Simulation summary

MgSeTe5Zn5 in No. 1, Ga_Zn defect (site 1 of 5), substitution level 1/10 by HSE06 hybrid DFT -> theoretical largest gap near EF 1.290 eV, theoretical occupied-unoccupied gap 0.000 eV
AgAlS2 in No. 156, Co_Ag defect, x_Co = 25% by HSE06 hybrid DFT -> theoretical largest gap near EF 1.736 eV, theoretical occupied-unoccupied gap 1.736 eV, net spin magnetic moment per cell 2 μB, maximum atom-resolved spin moment 1.906 μB [measured: undoped AgAlS2 (I-42d): band gap 3.13 eV (single crystal, room-temperature gap)]
LiZrPdIn in F-43m by vdW-DF-C09 -> theoretical largest gap near EF 0.596 eV, theoretical occupied-unoccupied gap 0.596 eV
Al3AsPSb in No. 20, Ga_Al defect (next to 2 P and 2 Sb), substitution level 1/12 by r2SCAN meta-GGA -> theoretical largest gap near EF 1.545 eV, theoretical occupied-unoccupied gap 1.545 eV
Al2Fe3Si3 in No. 2 by RS-DDH -> theoretical largest gap near EF 0.602 eV, theoretical occupied-unoccupied gap 0.602 eV [measured: band gap 0.18 eV (polycrystal, Arrhenius plot of resistivity)]
Fr2PoCl4Br2 in I4/mmm, neutral Br vacancy, 36-atom cell by HSE06 hybrid DFT (remark: doubtful) -> theoretical largest gap near EF 1.588 eV
MgB7 in C2/m, Sb substituting for Mg (12-fold site), 1 in 8 by PBEsol+D3(BJ) (remark: doubtful) -> theoretical largest gap near EF 0.473 eV [measured: undoped MgB7 (Imma): band gap 1.9 eV (single crystal, UV-vis spectroscopy)]
WMoS2Te2 in Pm by GW (G0W0@r2SCAN) -> theoretical largest gap near EF 0.965 eV, theoretical occupied-unoccupied gap 0.965 eV
Al4SSe2Te in No. 156 by r2SCAN+rVV10 -> theoretical largest gap near EF 0.997 eV, theoretical occupied-unoccupied gap 0.997 eV
M-O4TaY in No. 15 by HSE06 hybrid DFT -> theoretical largest gap near EF 5.704 eV, theoretical occupied-unoccupied gap 5.704 eV [measured: optical gap 5.0 eV (single crystal, absorption edge from Tauc plots of polarized transmittance)]
Br2I4PtRb2 in No. 139 by r2SCAN meta-GGA -> theoretical largest gap near EF 0.611 eV, theoretical occupied-unoccupied gap 0.611 eV
Au2F8Zn in No. 14, Hg_Zn defect, substitution level 1/4 by r2SCAN+D4 -> theoretical largest gap near EF 2.298 eV, theoretical occupied-unoccupied gap 2.298 eV
Ge3O8Sn in No. 12 by HSE06 hybrid DFT -> theoretical largest gap near EF 3.389 eV, theoretical occupied-unoccupied gap 3.389 eV
NiIn2GeO6 in R3 by HISS -> theoretical largest gap near EF 4.286 eV, theoretical occupied-unoccupied gap 4.286 eV, maximum atom-resolved spin moment 1.773 μB
CsI5Rb4 in No. 71 by r2SCAN+D3(BJ)-ATM -> theoretical largest gap near EF 4.397 eV, theoretical occupied-unoccupied gap 4.397 eV
Ge2S3Se in No. 8, Te_Se defect, substitution level 1/6 by HSE06+D3(BJ) -> theoretical largest gap near EF 2.394 eV, theoretical occupied-unoccupied gap 2.394 eV
CrS3Sc in No. 148, Hf_Sc defect, substitution level 1/6 by HSE06+SOC -> theoretical largest gap near EF 1.373 eV, theoretical occupied-unoccupied gap 0.000 eV, net spin magnetic moment per cell 18.99 μB, maximum atom-resolved spin moment 3.191 μB, maximum absolute local orbital moment 0.068 μB
InN3Sc2 in No. 10 by revM06 -> theoretical largest gap near EF 3.653 eV, theoretical occupied-unoccupied gap 3.653 eV
diamond cubic Si in Fd-3m, Te substituting for Si, 1 in 54 by GGA-PBEsol (remark: doubtful: the moment doesn't fit the electron count, so bands are partly filled on this k-mesh) -> theoretical largest gap near EF 0.205 eV, theoretical occupied-unoccupied gap 0.000 eV [measured: undoped Si (diamond cubic, Fd-3m): band gap 1.12 eV (300 K, absorptance spectroscopy with Tauc analysis)]
chalcopyrite As2CdSn by AK13 -> theoretical largest gap near EF 0.359 eV, theoretical occupied-unoccupied gap 0.359 eV [measured: band gap 0.26 eV (chalcopyrite, 298 K)]
Cd2HgS2Se in No. 119 by HSE06 hybrid DFT -> theoretical largest gap near EF 1.280 eV, theoretical occupied-unoccupied gap 1.280 eV
AgCNO in No. 11 by DFT-LDA -> theoretical largest gap near EF 1.809 eV, theoretical occupied-unoccupied gap 1.809 eV
Ba6S5Te in No. 12 by EV93 -> theoretical largest gap near EF 2.533 eV, theoretical occupied-unoccupied gap 2.533 eV
CN4SiSr2 in No. 12, B_Si defect, substitution level 1/4 by HSE06 hybrid DFT (remark: doubtful) -> theoretical largest gap near EF 1.461 eV